DFT results

SnO<sub>2</sub> (space group Fd-3m), (001) slab, 4.5 Å film
functional: HSE06@PBE
ionization potential: 7.60 eV
observed: SnO2 (rutile, P42/mnm): ionisation energy 8.5 eV

Fe2PtPdNi8 (space group P4/mmm), neutral Pd vacancy, 48-atom cell, from the pure elements
functional: GGA-PBEsol
formation energy: 1.30 eV

Li<sub>2</sub>MgCoF<sub>6</sub> (space group R3)
functional: PBEsol+DMFT
largest lasting moment of a d shell in the paramagnet: 2.929 μB
largest instantaneous moment of a d shell: 2.941 μB

Ru<sub>3</sub>Pt<sub>2</sub>Ag (space group Cm), (010) slab, 8.1 Å film
functional: GGA-PBEsol
density of states within about 0.2 eV of the Fermi level: 1.365 states/eV per atom

Zr5CoPb3 (space group P63/mcm), Al substituting for Co, 1 in 4
functional: GGA-PBEsol
substitution energy: -0.43 eV

Cu2ZnI4 (space group I-42m), (101) surface, 10.6 Å film
functional: sX-LDA
calculated band gap: 3.50 eV
observed: Cu2ZnI4 (I-42m): band gap 3.1 eV (film, optical absorption)

YInIr<sub>2</sub>O<sub>7</sub> (space group Imma)
functional: AM05
remark: doubtful: it includes the strain energy of another functional's geometry
energy of mixing from Y2Ir2O7 and In2Ir2O7 in the Fd-3m structure: -3.625 meV/atom

CaIr<sub>2</sub>GaSi, (100) film, about 8 Å thick (on the ordered crystal's own axes), with Eu for the outermost Ca
functional: r²SCAN
density of states within about 0.2 eV of the Fermi level: 0.624 states/eV per atom
spin polarisation near the Fermi level: 35.18 %
largest spin moment on one atom: 6.859 μB

Hf<sub>4</sub>MoGe<sub>3</sub> (space group C2/c), Si<sub>Ge</sub> center (next to 2 Ge and 8 Hf), 1 in 12
functional: HSE
remark: doubtful: it includes the strain energy of another functional's geometry
substitution energy: -0.36 eV

BaZrIr (space group P4/nmm)
functional: r²SCAN
lattice constant a: 4.690 Å
lattice constant c: 7.712 Å

Co<sub>2</sub>Pd (space group P-62m), (10-10) slab, 15.5 Å film
functional: CHGNet 0.3.0 (machine-learned potential)
surface energy: 1.23 J/m2

Si<sub>10</sub>C<sub>9</sub>Br (space group P3m1), middle pair
functional: SevenNet-l3i5 (machine-learned potential)
interaction energy of the pair (negative for attraction): 0.419 eV

Pt4Au, (101) film, about 10 Å thick ({531} on the underlying cubic axes), with Cu for the outermost Pt
functional: HSE
work function: 4.84 eV

Y<sub>3</sub>Al<sub>3</sub>In<sub>2</sub>N<sub>8</sub> (space group P2/m)
functional: mBEEF
electron effective mass: 0.23 m_e

CaAu<sub>4</sub>Al<sub>8</sub>Si (space group P4mm), Pt<sub>Au</sub> center (site 4 of 4), 1 in 8
functional: HISS
density of states within about 0.4 eV of the Fermi level: 0.232 states/eV per atom

TaCo4Ga3 (space group I4/mmm)
functional: PET-OMat-S (machine-learned potential)
elastic constant C44: 99.70 GPa
Poisson's ratio (Hill average): 0.311
longitudinal speed of sound in a polycrystal: 5.094 km/s
transverse speed of sound in a polycrystal: 2.665 km/s
elastic Debye temperature: 381.0 K